Calculated properties

r2SCAN+rVV10 and r2SCAN predicts that Bi<sub>4</sub>GeSe<sub>7</sub> in P-3m1, no. 164 has an average electronic dielectric constant of 17.48.
r²SCAN gives Rb<sub>2</sub>LiVO<sub>4</sub> in Cmc2<sub>1</sub>, no. 36 a NLO coefficient d<sub>powder</sub> of 1.61 pm/V, a maximum SHG coefficient d for parallel pump and harmonic polarizations of 2.67 pm/V and a Miller's rule coefficient Δ of 0.293 pm/V.
r²SCAN predicts that RhAs in Pnma has a zero-point lattice expansion ΔV/V of 0.39 % of volume, a mean atomic volume V<sub>at</sub> (T = 300 K) of 15.78 Å³ per atom, a ρ(300 K) of 9.35 g/cm³, a bulk modulus without zero-point or thermal effects of 171 GPa, a bulk modulus B at 0 K of 168 GPa and a bulk modulus B at 300 K of 162 GPa. As measured, RhAs (Pnma) has a volume of 15.09 Å³/atom (diffraction) and a density of 9.72 g/cm³ (cherepanovite).
r2SCAN+U predicts that Ni<sub>2</sub>FeNbO<sub>6</sub> in R3, no. 146 (at 300 K) has a median mean free path Λ of thermal energy carriers of 44 nm, a median heat-carrier speed of 3.6 km s⁻¹ and a median τ<sub>ph</sub> (heat carriers) of 10 ps.